First-principles data

formula	symmetry	system	functional	remark	result	observed
orthorhombic SrCaIr₂Al₆	Amm2	-	r2SCAN meta-GGA	-	formation energy -0.57 eV per atom	-
hexagonal Mn₃FeCoGe₃	P6₃22	-	r2SCAN meta-GGA	-	net magnetic moment 1.61 μB per atom	-
TiMnRhGe	F-43m	-	DFT-LDA	-	formation energy -0.64 eV per atom	-
rhombohedral Zr₃Ta₄C₇	R3m	-	vdW-DF-cx	doubtful: it includes the strain energy of another functional's geometry	formation energy -0.88 eV per atom	-
HfCuPb	Pnma	+2% biaxial strain in the (100) plane	r2SCAN meta-GGA	-	density of states within about 0.4 eV of the Fermi level 0.492 states/eV per atom; energy relative to the unstrained cell 6.603 meV/atom; mean in-plane stress, positive in tension 2.787 GPa	-
O	P42/mnm	at 4 GPa	rev-vdW-DF2	-	largest spin moment on one atom 0.811 μB	-
tetragonal Cs₂RbNbOF₅	I4mm	-	TM	doubtful: it includes the strain energy of another functional's geometry	formation energy -2.87 eV per atom	-
tetragonal Fe₆CoPt₂Ni	P4mm	at 7.5 GPa	SevenNet-l3i5 (machine-learned potential)	-	volume 12.0 Å³ per atom	-
ilmenite-type ZnSiO3	R-3	-	TPSSh	-	volume 9.0 Å³ per atom	ZnSiO3 (C2/c): volume 11.05 Å³/atom (diffraction)
rhombohedral Hf₃ZrSe₈	R3̄m	-	DFT (PBEsol)	-	calculated band gap 0.24 eV	-
tetragonal Mn₄CoPd₁₅	P4/mmm	-	MACE-MPA-0 (machine-learned potential)	-	lowest optical phonon at the zone centre (negative if imaginary) 45.76 cm⁻¹	-
monoclinic C₂H₁₀N₂OTe₃W	P2₁/c	-	DFT-LDA	-	mean electron effective mass 1.73 electron masses	-
Cs2KVCl6	Fm-3m	-	DFT (PBEsol)	-	net magnetic moment 0.20 μB per atom	-
trigonal HfMoSi₂C₄	P3m1	on the lattice of TiMoSi2C4	HSE06 hybrid DFT	-	density of states within about 0.2 eV of the Fermi level 0.145 states/eV per atom	-
As	Pm-3m	-	r2SCAN meta-GGA	-	density of states within about 0.2 eV of the Fermi level 0.401 states/eV per atom; mean Fermi velocity 16.75 10⁵ m/s	-
Sn3As4	P-43m	-	DFT (PBEsol)	-	mean electron effective mass 0.16 electron masses	-
monoclinic CuAsSe₄	C2/m	+3.6% shear strain between [100] and [010]	PBEsol+DMFT	-	largest lasting moment of a d shell in the paramagnet 0.013 μB; largest instantaneous moment of a d shell 0.472 μB; mass enhancement of the quasiparticles 1.004	-
tetragonal AgCuAlInTe₄	I4̄	-	DFT (PBEsol)	-	shear modulus (Hill average) 19.16 GPa; Young's modulus (Hill average) 51.14 GPa; elastic constant C11 67.30 GPa; elastic constant C12 43.81 GPa; elastic constant C13 43.37 GPa	-
BaHfV2O8	P-3m1	-	DFT (PBEsol)	-	formation energy -2.96 eV per atom	-
orthorhombic AgScTeS	I2₁2₁2₁	-	DFT-LDA	-	volume 26.7 Å³ per atom	-
Ta2V4FeIr	Pm	+1% uniaxial strain along [010]	HSE06 hybrid DFT	-	density of states within about 0.2 eV of the Fermi level 0.422 states/eV per atom	-
Nb2WReS8	Pmm2	on the lattice of Nb2WReSe8	r2SCAN+rVV10	doubtful: two programs disagree under rVV10	net magnetic moment 0.12 μB per atom	-
Cd5ZnS2Te4	P3m1	-	PET-MAD-S 1.6 (machine-learned potential)	without LO-TO splitting	highest zone-center phonon frequency 296 cm⁻¹	-
Fe4SnC2Se	P-6m2	on the lattice of V4SnC2Se	LAK	-	calculated band gap 0.00 eV	-
trigonal GaAlB₂P₄	P3m1	-	r2SCAN meta-GGA	-	volume 15.9 Å³ per atom	-
orthorhombic Cs₂PdS₂	Cmc2₁	-3.6% biaxial strain in the (100) plane	r2SCAN meta-GGA	-	calculated smallest direct gap 1.527 eV	-
Ag2HgBr2I2	P1	-	r2SCAN meta-GGA	-	bulk modulus 14 GPa	-
trigonal LaHfBiO₆	P312	-	MACE-MPA-0 (machine-learned potential)	-	bulk modulus 119 GPa	-
tetragonal IrMo₄Al₅	P4/mmm	-	DFT-LDA	-	calculated band gap 0.00 eV	-
triclinic C₆H₁₆Al₂Cl₄N₂	P1̄	at 1.5 GPa	rVV10	-	mean electron effective mass 0.92 electron masses	-
rhombohedral LiTi₂C	R3̄m	-	r2SCAN meta-GGA	-	net magnetic moment 0.21 μB per atom	-
cubic IrAg₇	Fm3̄m	at 3 GPa	DFT (PBEsol)	-	volume 15.9 Å³ per atom	-